CHGNet 0.3.0 (machine-learned potential) gives tetragonal NaNbO3 (P4/mbm) (-1% biaxial strain in the (110) plane) a volume per atom of 12 Å^3/atom. Measurements on unstrained NaNbO3 (Pbcm) find a volume of 11.92 Å³/atom (diffraction).